Calculated properties

At the SCAN+rVV10 level, HgMnF6 in C2/m shows a volume of 12.0 Å³/atom.

According to PBEsol, FePd8Cu2 in C2/m (-1% biaxial strain in the (001) plane) has a volume of 13.7 Å³/atom.

In the lab, CdS (F-43m) at ambient pressure shows a volume of 24.81 Å³/atom (diffraction). According to r²SCAN+SOC, rock-salt cadmium sulphide in Fm-3m (under an applied pressure of 5 GPa) has a volume of 19.3 Å³/atom.

As measured, NiAs (P63/mmc) has a volume of 14.07 Å³/atom (diffraction). At the LDA level, nickeline (nickel arsenide) shows a volume of 13.5 Å³/atom.